3C-SiC by DFT (PBEsol) → Hill shear modulus 187.2 GPa, aggregate Young's modulus Y (VRH) 437.9 GPa, C11 389.4 GPa, C12 137.0 GPa, C44 243.8 GPa, Poisson's ratio (Voigt–Reuss–Hill average) 0.170; vs observed: shear modulus = 191 GPa (β), Young's modulus = 480 GPa (β, single crystal, whisker), C11 = 390 GPa (cubic), C12 = 142 GPa (cubic), C44 = 236 GPa, Poisson's ratio = 0.21 (beta, polycrystal, 298 K, CVD)
cubic Rb2Se, under biaxial strain of -1.2% in the (001) plane by DFT (PBEsol) → Hill shear modulus 7.06 GPa, aggregate Young's modulus Y (VRH) 18.55 GPa, energy difference ΔE with respect to the unstrained lattice 1.145 meV atom⁻¹, average in-plane normal stress (+ tensile, − compressive) -0.359 GPa, Poisson's ratio (Voigt–Reuss–Hill average) 0.313